Calculated properties

Formula, Space group, System, experiment, Theory, Remark, Result
R8 Ge, R-3, "+3% biaxial strain in the (0001) plane, other dimensions held", -, PBE, -, DOS within ~0.2 eV of E_F 0.160 states/eV per atom; elastic strain energy 16.61 meV per atom; average in-plane stress (σ_xx + σ_yy)/2 (tensile > 0) 3.783 GPa
In3Al3N5P, P3m1, -, -, r2SCAN, -, lattice constant a 3.381 angstrom; lattice constant c 17.16 angstrom; ρ 5.145 g/cm³; average nearest-neighbour interatomic distance 2.008 angstrom; minimum first-shell distance around P 2.422 angstrom; maximum distance from P to its first-shell neighbors 2.554 angstrom
Li5SbO5, "C2/m, #12", under uniaxial strain of -3% in the [001] direction, -, PBEsol, -, lowest ω_opt(Γ) (< 0 if imaginary) 185.9 cm⁻¹; ε_∞ (isotropic average) 3.286; n_∞ (orientational average) 1.813
MnFeGe, P63/mmc, +2.25% shear strain between [1-100] and [0001], -, PBEsol, -, average nearest-neighbour interatomic distance 2.388 angstrom; minimum first-shell distance around Mn 2.485 angstrom; maximum distance from Mn to its first-shell neighbors 2.676 angstrom
NdIrAuSi3, P-6m2, -, -, MACE-MPA-0 (machine-learned potential), -, elastic tensor component C11 -16.38 GPa; elastic tensor component C12 286.2 GPa; elastic tensor component C13 100.2 GPa; elastic tensor component C33 250.4 GPa; elastic tensor component C44 7.02 GPa
GeBi4Te7, "P-3m1, #164", -3% biaxial strain parallel to (0001), -, LDA, -, volume per atom 30.6 Å^3/atom
gamma-TiH, "P42/mmc, #131", -2.4% biaxial strain parallel to (001), -, WC, without LO-TO splitting, highest phonon wavenumber at q = 0 (without LO–TO splitting) 1516 cm⁻¹
AgAu3O2, R-3m, -, -, PBE0, -, calculated smallest direct gap 2.808 eV
Ni4GeSi3, "R3, #146", -, -, PBE, without LO-TO splitting, highest phonon wavenumber at q = 0 (without LO–TO splitting) 353 cm⁻¹
Heusler MnFe2Al, -, -, -, PBEsol, not the ground state, average Fermi velocity 1.171 10⁵ m/s; maximum local spin moment 2.159 μB
MgZnO2, "Cm, #8", P3m1 ordering, -, r2SCAN, doubtful: it includes the strain energy of another functional's geometry, E − E(Pm ordering) -1.376 meV per atom
Ag2TeO3, Pma2, -, -, rev-vdW-DF2, -, enthalpy of formation -0.61 eV per atom
TaNbCo6, "P4/mmm, #123", -, -, rSCAN, -, calculated energy band gap 0.00 eV
Nb4CrN5, "R-3m, #166", -, -, LDA, -, magnetic moment 0.15 Bohr magnetons per atom
TaNb2W4Al, "P4/mmm, #123", -, -, SCAN, -, DOS within ~0.2 eV of E_F 0.794 states/eV per atom
AgCu2In, "F-43m, #216", -, -, PET-OMat-S (machine-learned potential), -, elastic tensor component C11 93.42 GPa; elastic tensor component C12 97.16 GPa; elastic tensor component C44 39.34 GPa
FeNbS4, P-6m2, -, -, PBE+D3(BJ), -, lattice constant a 3.230 angstrom; lattice constant c 11.37 angstrom; ρ 4.476 g/cm³; average nearest-neighbour interatomic distance 2.365 angstrom
CsVBr3, "P63/mmc, #194", -, -, HSE06+D3(BJ), not the ground state, magnetic moment 0.60 Bohr magnetons per atom
LiNbBr6, "R-3, #148", -, -, PBEsol, -, volume per atom 27.1 Å^3/atom
Bi2FeAlO6, P4/mmm, -, -, r2SCAN, -, DOS within ~0.2 eV of E_F 0.269 states/eV per atom; DOS spin polarization near E_F -54.23 %
TlRbH2, P4/mmm, -, -, PBEsol, doubtful, bulk modulus B_0 21 GPa
BaZrO3, "I4/mcm, #140", "[001] axis strained by -1.5%, remaining dimensions unchanged", -, PBEsol, -, average nearest-neighbour interatomic distance 2.233 angstrom; minimum first-shell distance around Ba 2.853 angstrom
wurtzite CdS, -, +6.75% shear deformation between [11-20] and [0001], unstrained CdS (P63mc): hole mass = 0.8 m_e (density-of-states), PBE+D3(BJ), -, hole effective mass (harmonic mean over directions) 0.328 m_e; elastic strain energy 4.890 meV per atom; shear stress 0.908 GPa
GaAl2N3, "C222, #21", at p = 2.5 GPa, -, LDA, -, hole effective mass (harmonic mean over directions) 0.620 m_e
LiMgN, Pnma, -3% biaxial strain in the (100) plane, -, PBEsol, without LO-TO splitting, highest phonon wavenumber at q = 0 (without LO–TO splitting) 652 cm⁻¹
NaNO3, R32, +6.75% shear strain between [1-100] and [0001], -, GW (G0W0@PBE), -, calculated energy band gap 7.23 eV
HfVSe4, -, "2D sheet, +1% equibiaxial in-plane strain", -, HSE06, doubtful: this k-mesh is coarse for a metal, E_vac − E_F 5.93 eV
L11 CoPt, "R-3m, #166", -, "CoPt (CuAuI type, P4/mmm): ordered moment = 1.6 μB (for Co, atomically ordered)", LAK, -, DOS within ~0.2 eV of E_F 0.705 states/eV per atom; average Fermi velocity 4.696 10⁵ m/s; DOS spin polarization near E_F -59.35 %; maximum local spin moment 2.109 μB
Pb2SSe, -, 2D sheet, -, PBEsol, doubtful, VBM depth below vacuum 4.40 eV
SnPb4SeTe4, "R3m, #160", -, -, rev-vdW-DF2, -, volume per atom 33.0 Å^3/atom
WC-type MoP, -, -, volume = 14.35 Å³/atom (diffraction), MACE-MPA-0 (machine-learned potential), -, volume per atom 14.2 Å^3/atom
8H-SiC, -, under uniaxial strain of -4.5% in the [0001] direction, -, r2SCAN, -, mean transverse normal strain 0.463 %